1. CdZnTe2 (P3m1): PBEsol orientationally averaged effective hole mass (harmonic average) 0.159 m_e
2. monoclinic GaAl3B2As6 (Cm), (001) in-plane biaxial strain of -1%: rSCAN calculated direct gap E_g,dir 0.605 eV
3. CsRbHfF6 (P3m1), +3% uniaxial strain along [11-20]: GW (G₀W₀@PBE) calculated band gap E_g 10.2 eV
4. trigonal Zr2SSe2Te (P3m1), uniaxial strain ε = +1% along [1-100]: PBE+D3(BJ) calculated band gap E_g 0.0 eV
5. monoclinic B12GeC2 (Cm), uniaxial strain ε = +2.4% along [001]: rev-vdW-DF2 (remark: doubtful) orientationally averaged effective hole mass (harmonic average) 0.685 m_e
6. RbKNb2O6 (P4/mmm), +1.6% uniaxial strain along [001], other dimensions held: PBEsol (remark: doubtful) orientationally averaged effective hole mass (harmonic average) 1.489 m_e
7. monoclinic In2GaAlSbAs3 (Cm), uniaxial strain ε = -1.5% along [100]: PBEsol strain energy 1.895 meV per atom, axial stress under uniaxial loading (tensile positive) -1.405 GPa
8. Sn2CSi5 (Cmm2): PBE ΔE_f 0.4 eV per atom
9. orthorhombic Fe2CoNi (Pmm2): PBEsol volume 11 Å3/atom
10. trigonal NbWMo (P3m1), at 4 GPa: rSCAN mean density of states in a window of roughly ±0.2 eV centred on E_F 0.465 states/eV per atom, average v_F 8.167 10⁵ m/s
11. rhombohedral GaAlNP (R3m), at 5 GPa: PBE volume 15 Å3/atom
12. tetragonal SnGe (I-4m2): PBEsol (remark: without LO-TO splitting) top zone-centre optical mode 157 1/cm
13. tetragonal Pb2HfZrO6 (P4mm), (110) in-plane biaxial strain of +0.8%: r2SCAN strain perpendicular to the (110) plane -0.522 %
14. α-Fe: PBE mean density of states in a window of roughly ±0.2 eV centred on E_F 0.935 states/eV per atom, average v_F 4.203 10⁵ m/s, spin polarisation of the electronic states near the Fermi level 45.27 %, highest spin magnetic moment among all atomic sites 2.141 μB [experiment: ordered moment 2.18 μB (for Fe, net of 3d and 4s parts, neutron diffraction)]
15. Cu2OF2 (C2/m): rev-vdW-DF2 (remark: doubtful) cell length b 8.432 Å
16. tetragonal Ce2BiO2 (I4/mmm): PBEsol volume 20 Å3/atom [experiment: volume 22.35 Å³/atom (diffraction)]
17. tetragonal MgFeO2 (P4/mmm): PBEsol mean density of states in a window of roughly ±0.2 eV centred on E_F 0.407 states/eV per atom, average v_F 4.071 10⁵ m/s, spin polarisation of the electronic states near the Fermi level -59.19 %, highest spin magnetic moment among all atomic sites 2.791 μB
18. trigonal Bi3Te2Se (P3m1), (0001) in-plane biaxial strain of -2.4%: PBE0@PBE (remark: doubtful: the step to a band edge, which was taken from another method's bands, may not hold here) calculated direct gap E_g,dir 0.920 eV
19. cubic Ti2AlO4 (Fd-3m), at 9 GPa: PBEsol volume 10 Å3/atom
20. orthorhombic ZrNbSiGe (Pmm2): PBEsol mean density of states in a window of roughly ±0.2 eV centred on E_F 0.483 states/eV per atom
21. SiGe (P-3m1), -4.5% uniaxial strain along [0001], other dimensions held: B3LYP calculated direct gap E_g,dir 1.247 eV
22. trigonal CdZnO2 (P3m1), (0001) in-plane biaxial strain of +1.5%: r2SCAN (remark: doubtful: it includes the strain energy of another functional's geometry) strain energy 9.553 meV per atom
23. monoclinic NiAs3O9 (Cc): PBE+U magnetic moment 0.2 μB per atom
24. tetragonal ZrTiO4 (I-4m2), uniaxial strain ε = +3% along [001]: PBE (remark: without LO-TO splitting) top zone-centre optical mode 643 1/cm [experiment: unstrained ZrTiO4 (alloy, Pbcn): highest zone-centre phonon 799 cm⁻¹ (Raman spectroscopy)]
25. half-Heusler HfNiSi, uniaxial strain ε = +1.5% along [001]: RPBE strain energy 2.313 meV per atom, axial stress under uniaxial loading (tensile positive) 2.914 GPa
26. trigonal ScInGa2O6 (P-3m1): r2SCAN compression modulus 201 GPa
27. hexagonal La2Ni8GaCu (P-6m2): MACE-MPA-0 (machine-learned potential) lowest optical phonon frequency at Γ (imaginary shown as negative) 60.42 1/cm
28. pyrochlore Pb2Ta2O7 (Fd-3m): AM05 calculated direct gap E_g,dir 1.643 eV
29. anatase HfO2: PBE (remark: doubtful: it includes the strain energy of another functional's geometry) ΔE_f -3.5 eV per atom [experiment: HfO2 (phase not stated): formation enthalpy -271.5 kcal/mol (298 K)]
30. ZrTaCN (P4/mmm), +1.6% uniaxial strain along [001]: r2SCAN strain averaged over the two transverse directions -0.222 %
31. tetragonal Pb4C3Ge (P-4m2), (001) in-plane biaxial strain of -1.5%: PET-OMAD-S (machine-learned potential) volume 21 Å3/atom
32. rhombohedral EuCO3 (R3m): HSE06 calculated band gap E_g 2.7 eV